{"compound": "Li3PTeSe3", "space_group": "Cm", "method": "optB88-vdW", "atomic volume [Å³ per atom]": 25.0}
{"compound": "LiTaO3", "space_group": "Cmmm", "method": "DFT-r2SCAN", "atomic volume [Å³ per atom]": 12.8, "measured": "LiTaO3 (R3c): volume 10.56 Å³/atom (diffraction)"}
{"compound": "alpha-V2O5", "space_group": "Pmmn, no. 59", "method": "rVV10", "atomic volume [Å³ per atom]": 12.9, "measured": "volume 12.65 Å³/atom (diffraction)"}
{"compound": "Au2N2C2SO", "space_group": "Pm", "system": "+3% biaxial strain in the (001) plane", "method": "r2SCAN+D3(BJ)", "atomic volume [Å³ per atom]": 18.0}
{"compound": "zinc-blende AlP", "system": "under biaxial strain of +1% in the (110) plane", "method": "SevenNet-0 (machine-learned potential)", "atomic volume [Å³ per atom]": 21.1}
{"compound": "Ti2BiNaO6", "space_group": "P4mm, no. 99", "method": "DFT-r2SCAN", "atomic volume [Å³ per atom]": 12.6}
{"compound": "half-Heusler BiPtLa", "space_group": "F-43m, no. 216", "method": "DFT-r2SCAN", "atomic volume [Å³ per atom]": 27.8}
{"compound": "NbAuAl2", "space_group": "P4/mmm", "system": "+1% biaxial strain in the (100) plane", "method": "DFT-PBEsol", "atomic volume [Å³ per atom]": 16.1}
{"compound": "AuLiS", "space_group": "Cmcm, no. 63", "method": "DFT-PBEsol", "atomic volume [Å³ per atom]": 18.9, "measured": "AuLiS (Fddd): volume 18.69 Å³/atom (153 K, diffraction)"}
{"compound": "CsTiO6I", "space_group": "P312", "system": "-2% biaxial strain in the (0001) plane", "method": "DFT-r2SCAN", "atomic volume [Å³ per atom]": 17.1}
{"compound": "Ga3InSb4", "space_group": "P-4m2, no. 115", "method": "PBEsol+D3(BJ)", "atomic volume [Å³ per atom]": 29.0}
{"compound": "GaKGeSe4", "space_group": "I-4, no. 82", "method": "optB88-vdW", "atomic volume [Å³ per atom]": 29.8}
{"compound": "Zn3Pd3ScMg5", "space_group": "Imm2, no. 44", "method": "DFT-PBEsol", "atomic volume [Å³ per atom]": 16.5}
{"compound": "B5N2P2As", "space_group": "Cm", "method": "r2SCAN+SOC", "atomic volume [Å³ per atom]": 9.5}
{"compound": "In3Ga2AsSb4", "space_group": "R3m", "system": "-1.5% uniaxial strain along [0001]", "method": "SOGGA", "atomic volume [Å³ per atom]": 30.3}
{"compound": "In2O3", "space_group": "Pbcn", "system": "-1.5% biaxial strain in the (010) plane", "method": "PBE0-1/3", "atomic volume [Å³ per atom]": 11.9, "measured": "unstrained In2O3 (R-3c): volume 12.61 Å³/atom (diffraction)"}
{"compound": "TaLuO4", "space_group": "P2/c, no. 13", "system": "uniaxially strained by +1.6% along [010]", "method": "DFT-r2SCAN", "atomic volume [Å³ per atom]": 12.0, "measured": "unstrained TaLuO4 (P2/c): volume 11.92 Å³/atom (diffraction)"}
{"compound": "Ti3Ta3C2N4", "space_group": "P3m1", "method": "DFT-HSE06", "atomic volume [Å³ per atom]": 10.1}
{"compound": "Al2InSeS2", "space_group": "C2/m, no. 12", "method": "r2SCAN+D3(BJ)", "atomic volume [Å³ per atom]": 24.7}
{"compound": "elpasolite LuLiCs2Cl6", "method": "DFT-PBEsol", "atomic volume [Å³ per atom]": 27.2}
{"compound": "TiWNbC3", "space_group": "Cm, no. 8", "method": "DFT-PBEsol", "atomic volume [Å³ per atom]": 10.7}
{"compound": "InCd2N", "space_group": "P63/mmc, no. 194", "method": "DFT (LDA)", "atomic volume [Å³ per atom]": 18.1}
{"compound": "ZnNiY2", "space_group": "Amm2, no. 38", "method": "r2SCAN+rVV10", "atomic volume [Å³ per atom]": 21.5}
{"compound": "CaGeN", "space_group": "P4/nmm, no. 129", "system": "uniaxially strained by +3% along [001]", "method": "MACE-MPA-0 (machine-learned potential)", "atomic volume [Å³ per atom]": 16.4}